Simulation summary

[r2SCAN] tungsten iron phosphide WFe2P12 (Pbcn, #60): bulk modulus B = 160 GPa
[r2SCAN] calcium nickel protactinium sulfide CaNiPaS4 (P2_1/m, #11): D(E_F) with spin-orbit interaction = 0.24 per eV per atom
[r2SCAN] Li4YSbO6 (C2, #5): mean atomic volume = 10.7 Å^3/atom
[r2SCAN+rVV10] barium gallium bromide Ba6GaBr5 (C2/m, #12): Bader partial charge averaged over Ba sites = 1.19 e, Bader partial charge averaged over Ga sites = -2.26 e, Bader partial charge averaged over Br sites = -0.98 e
[r2SCAN] Y2RuIr3Ge4 (P-4m2): optical reflectivity R at 450 nm = 46 %, optical reflectivity R at 550 nm = 48 %, optical reflectivity R at 633 nm = 51 %, optical reflectivity R at 650 nm = 52 %
[r2SCAN] Nb2WFe intermetallic (P4/mmm, #123): abs. cross section per particle volume (small sphere in water, 400–700 nm) = 10 μm²/μm³, abs. cross section per particle volume (small sphere in water, 700–1350 nm) = 4.4 μm²/μm³
[r2SCAN+rVV10] C7H6ClN5Zn (Cc, #9): abs(C_Q) for Cl = 23.5 MHz, highest ν_NQR(Cl) = 11.8 MHz
[HSE06] chromium(V) fluoride (C2/c, #15): calculated band-gap energy = 2.34 eV
[r2SCAN] ZrPd6In5 intermetallic (Immm, #71): mean atomic volume = 17.6 Å^3/atom
[r2SCAN] calcium lanthanum scandium oxide CaLa7Sc8O24 (Pm, #6) (remark: metallic, and in good metals electrons carry most of the heat): bulk-to-shear modulus ratio = 2.11, longitudinal elastic wave velocity (v_l) = 6.95 km/s, shear sound velocity = 3.74 km/s, average elastic wave velocity v_m = 4.18 km/s, Debye temperature θ_D = 526 K, minimum lattice thermal conductivity κ_min = 1.4 W/(m·K)
[r2SCAN+rVV10] Cs2AuI6Br (I4/mmm): energy above the convex hull = 46 meV per atom, E_coh = 2.34 eV per atom, theoretical density = 5.02 g/cm³, formation energy with SOC = -0.782 eV per atom
[r2SCAN] Ir2SnGe (Pmmn): abs. cross section per particle volume (small sphere in water, 400–700 nm) = 17 μm²/μm³, abs. cross section per particle volume (small sphere in water, 700–1350 nm) = 5.9 μm²/μm³
[r2SCAN] Na3USn2S6 (C2/m): electron effective mass along the b axis = 10 m₀, electron effective mass at 8° from [10−1] = 19 m₀, electron effective mass at 10° from [101] = 37 m₀
[r2SCAN] praseodymium osmium oxide Pr3OsO7 (Cmcm, #63), Os-189 Mossbauer data: osmium isomer shift δ_IS (rel. to Ir-189 source) = 0.00 mm/s
[r2SCAN] RbLu(SO4)2 (P2/c, #13): splitting of the top two valence bands = 0.00 eV
[r2SCAN+rVV10] barium tin oxide Ba3Sn2O7 (Cmmm, #65): formation energy = -2.56 eV per atom
[r2SCAN+U] strontium chromium oxide Sr2Cr2O7 (P-1, #2): VB effective density of states at room temperature = 4.6e+20 cm^-3, separation of the two highest valence bands in the VBM spin channel = 0.00 eV, separation of the valence-band edges of the two spin channels = 2.09 eV
[r2SCAN] Cu2AgAu3 intermetallic (P4/mmm, #123): DOS at the Fermi level = 0.27 per eV per atom
[r2SCAN+rVV10] Na2CrSbTe4 (P2/m, #10): depth of the other spin channel's band edge below the valence band maximum = 0.11 eV, fully spin-polarised energy range at the bottom of the conduction band = 1.13 eV
[r2SCAN+U] Zn2MnSiO4(OH)2 (P2_1/c, #14): mean atomic volume = 10.6 Å^3/atom [experiment: volume = 10.60 Å³/atom (diffraction)]
[r2SCAN] CrRh5Zn2 intermetallic (I4/mmm, #139): spectral width of the indefinite-permittivity range = 0.00 eV, mean imaginary dielectric constant ε₂ due to interband transitions at wavelengths of 800 to 2500 nm = 68
[r2SCAN] La(SO4)(OH) (P21/c): energy above the convex hull = 0.0 meV per atom, E_coh = 5.23 eV per atom, theoretical density = 4.33 g/cm³
[r2SCAN] NiRhPt2 (Cmmm): D(E_F) with spin-orbit interaction = 0.95 per eV per atom, cohesive energy with SOC = 5.12 eV per atom
[r2SCAN+rVV10] SbP3Se9 (Cc, #9): splitting of the top two valence bands = 0.00 eV
[r2SCAN] zinc aluminum chromium sulfide ZnAlCr4S8 (F-43m, #216): absorptive part of the interband relative permittivity at 0.5 eV = 5.3, absorptive part of the interband relative permittivity at 0.75 eV = 5.5, absorptive part of the interband relative permittivity at 1 eV = 0.74, absorptive part of the interband relative permittivity at 1.25 eV = 0.20, absorptive part of the interband relative permittivity at 1.5 eV = 0.11, absorptive part of the interband relative permittivity at 2 eV = 2.0
[r2SCAN] RbCoNpN3 (P-1): m_h* (4° from a*) = 0.37 m₀, effective mass of holes in a direction inclined at 4° to [01−1] = 4.2 m₀
[r2SCAN] HfZrCo2Zn intermetallic (Imm2, #44) (remark: metallic, and in good metals electrons carry most of the heat): bulk-to-shear modulus ratio = 2.77, longitudinal elastic wave velocity (v_l) = 4.77 km/s, shear sound velocity = 2.36 km/s, average elastic wave velocity v_m = 2.65 km/s, Debye temperature θ_D = 315 K, minimum lattice thermal conductivity κ_min = 0.84 W/(m·K)
[r2SCAN+rVV10] Ti2Te3Se (Pm): lightness in the CIE L*a*b* color space = 65, a* = 0.00, yellowness (b*) = -2, C* value in CIELAB color space = 2
[HSE06] LaTcO4Cl (C2/m): calculated band-gap energy = 1.81 eV
[r2SCAN] nickel copper silicide Ni4CuSi (C2/m, #12): mean atomic volume = 10.7 Å^3/atom
[HSE06] potassium rhodium neptunium sulfide K3Rh3NpS8 (R-3m, #166): calculated band-gap energy = 2.03 eV
[r2SCAN] praseodymium rhenium silicide PrRe4Si2 (Cmmm, #65): mean Bader basin volume V_Bader of Pr = 19.3 Å³, mean Bader basin volume V_Bader of Re = 16.8 Å³, mean Bader basin volume V_Bader of Si = 17.0 Å³